formula  space group  expt.  functional  remark  result
SrZn₂ intermetallic  P6/mmm  -  r²SCAN  without LO-TO splitting  highest Γ-point phonon frequency 154 cm^-1
monoclinic CaSi₂O₅  -  CaSi2O5 (P-1): formation enthalpy = -2483 kJ/mol, or -3.217 eV per atom (by high-temperature oxide melt calorimetry)  MS1  -  formation enthalpy -3.0 eV/atom
Rh3PtGa2  P-3m1  -  r²SCAN  -  density of states N(E) averaged over approximately EF ± 0.2 eV 0.531 states/eV per atom
MgV₂S₄O₂  Cm  -  PET-OMAD-S (machine-learned potential)  -  K0 21 GPa